DFT results

We ran DFT-PBEsol on ZrAl2SrO6 in Imm2, No. 44 and found that its effective mass of electrons is 1.21 m0.
We ran DFT-PBE on spinel Y2CdSe4 and found that its cell volume per atom is 29.4 Å³/atom.
We ran SevenNet-l3i5 (machine-learned potential) on KCsHCl in P4mm, No. 99 (+2.4% axial strain in the [001] direction) and found that its strain-induced change in total energy is 0.975 meV per atom and its uniaxial tensile stress (negative in compression) is 0.340 GPa.
We ran DFT-PBE on RuSiS4 in Cmmm, No. 65 and found that its density of states within about 0.2 eV of the Fermi energy is 0.437 states/eV per atom.
We ran DFT-PBEsol on ordered CuGaS1.5Se0.5 in C2, No. 5 (remark: doubtful) and found that its mass density is 4.744 g/cm3 and its ⟨d_NN⟩ (Ga site, 4-fold coordination) is 2.347 Å.
When TaW3Se3Te5 in Pm, No. 6 is calculated with DFT (LDA) (remark: doubtful: it includes the strain energy of another functional's geometry), the formation energy from the elements is -0.32 eV atom⁻¹.
We ran DFT-PBEsol on GaTlSeTe in Fmmm, No. 69 (remark: doubtful: the gap is so narrow that the bands may be inverted) and found that its effective mass of electrons is 0.48 m0.
We ran GW (G0W0@PBE) on ordered Si0.5Ge0.5 in P63mc, No. 186 ((0001) biaxial strain, ε = -1.5%) and found that its computed direct band gap is 1.145 eV.
We ran PET-OMat-S (machine-learned potential) on Fe4CoNi in Pm and found that its cell volume per atom is 11.4 Å³/atom.
Measurements on Re3B (Cmcm) at ambient pressure find a volume of 12.21 Å³/atom (diffraction). We ran WC on Re3B in Cmcm, No. 63 (P = 12 GPa) and found that its cell volume per atom is 12.0 Å³/atom.
When CoPtSi4 in R-3m, No. 166 (P = 16 GPa) is calculated with DFT-PBE, the computed E_g is 0.00 eV.
We ran r2SCAN+rVV10 on a 2D sheet of TaMoS2Te2 and found that its density of states within about 0.2 eV of the Fermi energy is 0.557 states/eV per atom.
In the lab, unstrained ZnSe (phase not stated) shows a hole mass of 0.6 m_e (300 K, zincblende and wurtzite not distinguished). When 6H-zinc selenide in P63mc, No. 186 (+3% axial strain along [1-100] at fixed cross-section) is calculated with DFT-r2SCAN, the directional harmonic mean hole mass ⟨1/m_h*⟩⁻¹ is 0.295 m0.
When thallium monoselenide in P63/mmc, No. 194 (starting from the NiAs-type structure) is calculated with PET-OMAD-S (machine-learned potential), the relative energy E_rel (reference: I4/mcm structure) is 26.87 meV per atom.
We ran rigid-ion Morse (force field) on ordered Ge0.25Si0.75O2 in Immm, No. 71 ((001) biaxial strain, ε = -0.75%) and found that its cell volume per atom is 8.5 Å³/atom.
In experiments on MnNi (Pm-3m) at ambient pressure, the volume is 13.23 Å³/atom (diffraction). We ran DFT-PBEsol on beta-MnNi (P = 15 GPa) and found that its cell volume per atom is 11.0 Å³/atom.
When a 2D sheet of NbSSe is calculated with PET-OMat-S (machine-learned potential), the lowest zone-center optical phonon frequency (negative if imaginary) is 155.3 cm⁻¹.
We ran DFT-HSE06 on Al3PAs2 in I-4m2, No. 119 (at the lattice parameters of Ga3PAs2) and found that its computed direct band gap is 2.496 eV.
We ran DFT-PBEsol on VHfO4 in Pc, No. 7 ((001) biaxial strain, ε = +2%) and found that its cell volume per atom is 10.6 Å³/atom.
In the lab, unstrained GaInO3 (β-Ga2O3 type, C2/m) shows a band gap of 3.3 eV (approximate). When hexagonal GaInO3 ((11-20) biaxial strain, ε = -4.5%) is calculated with GLLB-SC, the computed E_g is 4.05 eV.
We ran SevenNet-l3i5+D3(BJ) (machine-learned potential) on In2SeS in P-6m2 (+2% biaxial strain in the (0001) plane) and found that its cell volume per atom is 28.8 Å³/atom.
When GaAlNAs in Pc, No. 7 is calculated with PET-MAD-S 1.6 (machine-learned potential), the lowest zone-center optical phonon frequency (negative if imaginary) is 70.39 cm⁻¹.
We ran DFT-PBE on NbTaO5 in Cmmm, No. 65 and found that its formation energy from the elements is -2.68 eV atom⁻¹.
We ran DFT-PBE on Na2HI in P4/mmm (at 1 GPa) and found that its directional harmonic mean hole mass ⟨1/m_h*⟩⁻¹ is 0.809 m0.